monoclinic potassium hydroxide [P21/c, monoclinic] was studied in vdW-DF2, where its volume equals 14.9 Å³/atom. Experimentally, it has a volume of 14.04 Å³/atom (diffraction).
Within LDA, α-dysprosium(III) sulfide is found to have a volume of 20.1 Å³/atom. In the lab, it shows a volume of 21.38 Å³/atom (diffraction).
CrBr3 [R-3] was studied in PBE0, where its volume equals 31.2 Å³/atom. Experimentally, it has a volume of 25.74 Å³/atom (diffraction).
Within revPBE, MAX-phase Ti2GaN is found to have a volume of 13.3 Å³/atom.
orthorhombic Ba4Ru3O10 [Cmce, orthorhombic] was studied in revTPSS, where its volume equals 14.7 Å³/atom.
baryte (barium sulfate) was studied in HSE06+D3, where its volume equals 14.2 Å³/atom. As measured, BaSO4 (Pnma) has a volume of 14.44 Å³/atom (diffraction).
Within HSE06+D3, USi3 [Pm-3m] is found to have a volume of 15.4 Å³/atom. In experiments on USi3 (Pm-3m), the volume is 16.36 Å³/atom (diffraction).
corundum-type rhodium(III) oxide was studied in r²SCAN, where its volume equals 10.6 Å³/atom.